According to MACE-MPA-0 (machine-learned potential), triclinic Ba4Ge2N4Br2ICl (#1) has an incompressibility of 35 GPa.

According to LDA, BeO (Fm-3m) has an incompressibility of 271 GPa. Experimentally, BeO (P63mc) has a bulk modulus of 220.1 GPa (298 K, isothermal).

According to MACE-MPA-0 (machine-learned potential), monoclinic Ca2Sb2O7 (#4) has an incompressibility of 103 GPa. Experiment gives Ca2Sb2O7 (Imma) a bulk modulus of 154.6 GPa (295 K, high-pressure X-ray diffraction to 9.23 GPa).

According to GGA-PBEsol, tetragonal Lu8Fe2InGa5 (#139) has an incompressibility of 84 GPa.

According to MACE-MPA-0 (machine-learned potential), orthorhombic Sc6ZrNb (#25) has an incompressibility of 67 GPa.

At the PET-OMAD-S (machine-learned potential) level, ScHfAl4 (F-43m) shows an incompressibility of 98 GPa.

At the PET-MAD-S 1.6+D3(BJ) (machine-learned potential) level, trigonal Hf3Pt2S7Se3 (#156) shows an incompressibility of 41 GPa.

At the PET-OMat-S (machine-learned potential) level, TiMnIrCu (P42/mmc) shows an incompressibility of 161 GPa.

According to GGA-PBEsol, ScTiPbN (P-3m1) (on the lattice of ScTiSnN) has an incompressibility of 147 GPa.

At the PET-OMat-S (machine-learned potential) level, orthorhombic Pd3Ag2Sn (#65) shows an incompressibility of 121 GPa.

At the r²SCAN level, trigonal Ba3Mg2Cu2Bi4 (#164) shows an incompressibility of 40 GPa.

At the PET-OMat-S (machine-learned potential) level, orthorhombic Sc4SnSe3 (#65) shows an incompressibility of 72 GPa.